| compound | symmetry | system | method | remark | result | experimental value |
|---|---|---|---|---|---|---|
| ReCu2Cl6 | R-3 | - | rVV10 | not the ground state | hole effective mass (harmonic mean over directions) 1.903 m₀; max. atomic spin moment ms 1.665 Bohr magnetons | - |
| VZrSi2 | Pmc21 | - | revTPSS | - | density of states within about 0.2 eV of the Fermi energy 0.612 states/eV per atom | - |
| KLaTi2O6 | P4/mmm | - | WC | doubtful | hole effective mass (harmonic mean over directions) 1.377 m₀ | - |
| NiCoRu2Si8 | P4mm | - | PET-OMat-S (machine-learned potential) | - | average volume per atom 14 A^3/atom | - |
| cinnabar (HgS) | - | -1% biaxial strain in the (0001) plane | PBE+D3(BJ) | - | average volume per atom 23 A^3/atom | unstrained HgS (P3221): volume 23.55 Å³/atom (diffraction) |
| NaCl-type RbBr | - | +1% biaxial strain in the (001) plane | PBE+D3(BJ) | - | average volume per atom 42 A^3/atom | unstrained RbBr (Fm-3m): volume 40.65 Å³/atom (diffraction) |
| ZrN | P63/mmc | started as P-3m1 | optB86b-vdW | - | density of states within about 0.2 eV of the Fermi energy 0.273 states/eV per atom; relative energy (rocksalt phase = 0) 47.51 meV/atom | - |
| WSe3 | P4/ncc | -3% biaxial strain in the (001) plane | PBE+D3(BJ) | - | cell length a 6.016 angstrom; unit cell dimension c 12.10 angstrom; density ρ 6.380 g cm⁻³; average nearest-neighbor distance ⟨dNN⟩ 2.338 angstrom; d_min(W–first shell) 2.252 angstrom; maximum first-shell W–neighbour separation r_max 2.425 angstrom | - |
| Ga4SbAs3 | P3m1 | - | GFN1-xTB (tight binding) | - | average volume per atom 25 A^3/atom | - |
| Al4Mo3Ti3 | Amm2 | - | PBEsol | - | formation energy -0.2 eV/atom | - |
| MoGeO4 | I-4m2 | - | PET-OMAD-S (machine-learned potential) | - | C44 34.58 GPa; ν_VRH 0.372; longitudinal sound velocity vl (polycrystalline) 6.288 km s⁻¹; polycrystalline shear wave velocity 2.837 km s⁻¹; Debye temperature from elastic constants 418.9 K | - |
| 2H-Ge | - | - | PBEsol | - | density ρ 5.251 g cm⁻³; average nearest-neighbor distance ⟨dNN⟩ 2.458 angstrom; cell length a 4.007 angstrom; unit cell dimension c 6.606 angstrom; average Ge-site bond length (4 nearest neighbors) 2.462 angstrom | Ge (P63/mmc): a = 3.986, c = 6.577 Å (nanostructure, synchrotron X-ray diffraction); Ge (diamond type, Fd-3m): density 5.35 g/cm³ |
| In4AlP5 | Cm | -0.75% uniaxial strain along [010] | PBEsol | - | average electron effective mass 0.08 m₀ | - |
| Pt3TeSe5 | P3m1 | +1.6% biaxial strain in the (0001) plane | r2SCAN+D3(BJ) | doubtful | density of states within about 0.2 eV of the Fermi energy 0.320 states/eV per atom | - |
| TaTiBa2O6 | P4/mmm | -0.5% biaxial strain in the (001) plane | PBEsol | - | εzz (z normal to the (001) plane) 0.322 % | - |
| Mo2AlAgO8 | P-3m1 | at 1.5 GPa | HSE06@PBE | - | theoretical lowest direct band-gap energy E_dir 4.904 eV | - |